Computed values

Within optB86b-vdW, F48N8NbO16Sb7 in Immm, #71 is found to have a magnetic moment per atom of 0.0 μB per atom.

Within r2SCAN+U, Cr8TiMo7F48 in R-3 is found to have an E_f of -3.0 eV atom⁻¹.

Within hybrid DFT (HSE06), Tl6SeS2 in P31m is found to have a theoretical direct band gap of 1.59 eV.

Within hybrid DFT (HSE06), Th3P4-type Hf3N4 is found to have a theoretical energy band gap of 1.9 eV. When it is measured, the band gap is 2.05 eV (soft X-ray absorption and emission spectroscopy).

Within hybrid DFT (HSE06), Y2GeTe4 in Fd-3m is found to have a theoretical direct band gap of 1.20 eV and a theoretical SOC-corrected band gap of 1.05 eV.

Within vdW-DF-cx, Al2S3 in R-3m, #166 is found to have a theoretical energy band gap of 1.0 eV. Experimentally, Al2S3 (P61) has a band gap of 4.1 eV.

Nb3O10Sr4 in P21/c, #14 was studied in r2SCAN+rVV10, where its magnetic moment per atom equals 0.0 μB per atom.

the kesterite BeCu2S4Sn(101) surface was studied in DFT (r2SCAN) (remark: may be polar), where its surface formation energy equals 0.6 J m-2.

Within DFT (r2SCAN), Li3N2Y in Ia-3, #206 is found to have an E_f of -0.9 eV atom⁻¹.

GdMn3O12V4 in Im-3, #204 was studied in r2SCAN+rVV10 (remark: the magnetic order is undecided), where its magnetic moment per atom equals 0.7 μB per atom.

Within DFT (r2SCAN), the Cu2Si3Zr2(112) surface in Cmcm, #63 is found to have a surface formation energy of 1.3 J m-2.

ordered Y5Ge1.5Si1.5 in P-62m, #189 was studied in DFT (r2SCAN), where its density equals 4.95 g/cc, its energy relative to competing phases equals 0 meV per atom, its cohesive energy per atom equals 5.03 eV atom⁻¹ and its total DOS at the Fermi energy equals 0.50 per eV per atom.